DFT results

| Crystal | Symmetry | Case | Theory | Remark | Result | measured |
|---|---|---|---|---|---|---|
| trigonal In$_{4}$NI | P3m1 | - | LDA | - | cell volume per atom 23.0 Å³/atom | - |
| trigonal Cr$_{2}$WMoN$_{4}$ | P3m1 | (0001) plane strained biaxially by +1.6% | PET-OMAD-S (machine-learned potential) | - | cell volume per atom 9.1 Å³/atom | - |
| monoclinic Cd$_{3}$HgS$_{3}$Se | Pm | - | SevenNet-l3i5 (machine-learned potential) | - | bulk elastic modulus 51 GPa | - |
| triclinic ordered W$_{0.25}$Mo$_{0.75}$ | P$\bar{1}$ | - | PET-OMat-S (machine-learned potential) | - | G$_{Hill}$ 120.8 GPa; VRH-averaged elastic modulus E 313.7 GPa; maximum phonon frequency at Γ (simulation cell) 254.9 cm⁻¹; total energy with respect to the P2/m-ordered phase -0.559 meV atom⁻¹ | - |
| β-MnO$_{2}$ | P4$_{2}$/mnm | (001) plane strained biaxially by -2.4% | PW91 | - | DOS at the Fermi level 0.264 states/eV per atom; largest single-site spin moment (m$_{max}$) 2.354 Bohr magnetons | unstrained MnO2 (P42/mnm): ordered moment 2.34 μB (for Mn) |
| monoclinic ordered Hf$_{0.5}$Zr$_{0.5}$Cl$_{4}$ | P2 | (001) plane strained biaxially by +1.5% | rev-vdW-DF2 | doubtful | m$_{h}$* (harmonic average over directions) 2.060 m_e | - |
| trigonal LaTiO$_{3}$ | P3m1 | fixed LaLuO$_{3}$ cell | GGA-PBE | - | net magnetization 0.20 Bohr magnetons per atom | unstrained LaTiO3 (phase not stated): saturation moment per atom 0.0014 μB (4.2 K, weak ferromagnet) |
| Bi2As2Se3TeS2 | - | sheet | GGA-PBEsol | - | VBM depth below vacuum 5.49 eV | - |
| trigonal Zr$_{3}$V$_{2}$S$_{2}$Se$_{8}$ | P3m1 | - | GGA-PBE | doubtful: it includes the strain energy of another functional's geometry | ΔH$_{f}$ -1.08 eV atom⁻¹ | - |
| CdZnSe2 | P-4m2 | +2% biaxial strain in the (001) plane | r²SCAN | - | cell volume per atom 26.0 Å³/atom | - |
| cubic YAl$_{3}$N$_{4}$ | P$\bar{4}$3m | - | SevenNet-l3i5 (machine-learned potential) | - | cell volume per atom 12.6 Å³/atom | - |
| WS3 | P4/nmm | at 4 GPa | PET-OMat-S (machine-learned potential) | - | enthalpy relative to the P6/mmm phase -14.99 meV atom⁻¹ | - |
| Si | R-3m | at 10 GPa | LAK | - | N(E) within ~0.4 eV of E$_{F}$ 0.378 states/eV per atom; enthalpy relative to the Pm$\bar{3}$m phase 13.67 meV atom⁻¹ | - |
| monoclinic Ag$_{3}$Cu$_{3}$Sn$_{2}$ | Pm | (100)-plane biaxial strain: +2%, cell clamped out of plane | GGA-PBE | - | mean nearest-neighbour distance 2.813 Å; shortest Sn–X distance (X in the first shell) 2.817 Å; maximum distance from Sn to its first-shell neighbors 3.100 Å | - |
| Au3Cu3Sn2 | Amm2 | +4.5% uniaxial strain along [100] | GGA-PBEsol | - | theoretical VBM–CBM gap 0.00 eV | - |
| cubic CsNaMnF$_{6}$ | F$\bar{4}$3m | - | GGA-PBEsol | - | net magnetization 0.33 Bohr magnetons per atom | - |